Formula; Symmetry; Case; Theory; Remark; Result; expt.
CsAuI4O12; C2; neutral O vacancy (site 4 of 6), 36-atom cell, from the pure elements; DFT-HSE06; doubtful: it includes the strain energy of another functional's geometry; energy of formation 1.2 eV; -
Pd2CsF5; C2/c, #15; neutral H interstitial, 32-atom supercell; SG4; -; near-Fermi-level density of states (DOS, window half-width ≈ 0.4 eV) 0.333 states/eV per atom; -
Cu4Pt(001) surface; I4/m, #87; film 3.7 angstroms in thickness; DFT-PBEsol; -; surface energy 1.9 J/m²; -
Al3Ga2As5(010) surface; Cm, #8; film 8.0 angstroms in thickness; HSE03; -; VBM depth below vacuum 5.6 eV; -
MgCaSrPSb; Cc, #9; -; CAM-B3LYP; -; "calculated largest spacing between adjacent energy levels near the Fermi level 4.220 eV; calculated HOMO-LUMO energy gap ΔEHL 4.220 eV"; -
BaScAu; P4/nmm; -; r²SCAN+D3(BJ)-ATM; -; near-Fermi-level density of states (DOS, window half-width ≈ 0.2 eV) 1.496 states/eV per atom; -
Ga2Al2La3; Immm, #71; -; BLYP; -; near-Fermi-level density of states (DOS, window half-width ≈ 0.4 eV) 0.973 states/eV per atom; -
hcp Ru; -; Au on a lattice site, 1 out of 36; DFT (LDA); doubtful: it includes the strain energy of another functional's geometry; substitutional energy 1.1 eV; -
TiRh4Al3; P4/mmm; neutral Ti-on-Al antisite (site 2 of 3), 32-atom cell, from the pure elements; DFT-r2SCAN; -; energy of formation 1.0 eV; -
ScSeS; C2/m, #12; -; PET-OMAD-S (machine-learned potential); -; E_f -1.5 eV per atom; -
SnAuPd4(110) surface; C2/m, #12; film 10.7 angstroms in thickness; DFT-r2SCAN; -; work function φ 4.7 eV; -
Ag3CuAl3; I4mm; -; WC; -; near-Fermi-level density of states (DOS, window half-width ≈ 0.4 eV) 0.288 states/eV per atom; -
Ta2CS2; -; neutral C vacancy in a sheet, 35-atom cell; DFT-r2SCAN; -; "thickness excluding van der Waals radii 5.570 angstrom; mean outward relaxation of the nearest neighbours around the defect 0.038 angstrom; maximum host-atom displacement 0.043 angstrom"; -
Zn2HgCd3Te6; P3m1, #156; neutral Cd vacancy defect (site 3 of 3), 36-atom supercell, referenced to the pure elements; PET-OMat-S (machine-learned potential); -; energy of formation 2.0 eV; -
D022 Al3Nb; -; Rh atom occupying an Al lattice site (site 2 of 2), 1 out of 27; PET-OMAD-S (machine-learned potential); -; substitutional energy -0.4 eV; -
Al7Au; Fm-3m, #225; Ge atom occupying an Al lattice site (next to 12 Al), 1 out of 56; AM05; doubtful; near-Fermi-level density of states (DOS, window half-width ≈ 0.4 eV) 0.370 states/eV per atom; -
Al2CoMn2B2(100) surface; Cmmm, #65; film 4.3 angstroms in thickness; r²SCAN+rVV10; -; work function φ 4.4 eV; -
Ca2O2Cl3(010) surface; C2/m, #12; film 8.0 angstroms in thickness; MACE-MPA-0 (machine-learned potential); -; surface energy 0.3 J/m²; -
β-AlAgO2; -; Ru atom occupying an Ag lattice site, 1 out of 8; DFT-r2SCAN; doubtful; total spin magnetic moment of the cell 3.074 Bohr magnetons; -
CaLa2SbN; P4/mmm; neutral O interstitial, 30-atom cell; DFT-HSE06; -; near-Fermi-level density of states (DOS, window half-width ≈ 0.4 eV) 0.491 states/eV per atom; -
TiSiO4; P63mc, #186; -; rigid-ion Morse (force field); -; frequency of the highest optical mode at Γ in the computed cell 1058 1/cm; -
Mn2Co3Ga; P-3m1; neutral Mn-on-Co antisite (next to 3 Ga and 5 Mn), 36-atom cell, from the pure elements; DFT-r2SCAN; -; energy of formation 0.7 eV; -
In2SrO4; P21/m, #11; -; DFT-HSE06; -; median energy of optical transitions 10.35 eV; -
Sn4GeSi3; P1; -; DFT-r2SCAN; -; near-Fermi-level density of states (DOS, window half-width ≈ 0.4 eV) 0.063 states/eV per atom; -
AlGa2Y6; P-62m, #189; -; DFT-HSE06; -; near-Fermi-level density of states (DOS, window half-width ≈ 0.4 eV) 0.942 states/eV per atom; -
SnGeBi2Se5; Cm; (010) surface, 5.8 Å film; DFT-HSE06; -; calculated minimum direct band gap 1.810 eV; -
Ag2Mg6Ba; P4/mmm, #123; In atom occupying a Mg lattice site (site 2 of 3), In doping level: 8.33%; DFT-HSE06; -; near-Fermi-level density of states (DOS, window half-width ≈ 0.4 eV) 0.417 states/eV per atom; -
TiMgF6; Fm-3m, #225; Ca atom occupying a Mg lattice site, 1 out of 8; PET-OMat-S+D3(BJ) (machine-learned potential); -; substitutional energy -1.4 eV; -
CoRh(100) surface; I41/amd, #141; film 3.6 angstroms in thickness; DFT-PBEsol; -; "average nearest-neighbor distance ⟨dNN⟩ 2.420 angstrom; slab thickness d between the centres of the outermost atoms 2.001 angstrom; min. internuclear distance 2.382 angstrom"; -
ZnCo3; R-3m, #166; -; PBEsol+DMFT; -; "maximum dynamically screened moment of a d shell in the paramagnetic state 0.679 Bohr magnetons; instantaneous d-shell moment (maximum over sites) 1.574 Bohr magnetons; m*/m_band 2.096"; -
Ta4AlB10; P6/mmm; -; DFT-PBEsol; -; "elastic stiffness c33 414.0 GPa; elastic stiffness c44 120.8 GPa; Poisson's ratio νH in the Hill approximation 0.242"; -
A-site-ordered spinel Cr4InCuS8; -; -; DFT-r2SCAN; -; largest on-site spin moment 2.912 Bohr magnetons; ordered moment = 2.54 μB (A-site ordered spinel (breathing pyrochlore), for Cr, 2 K, powder neutron diffraction)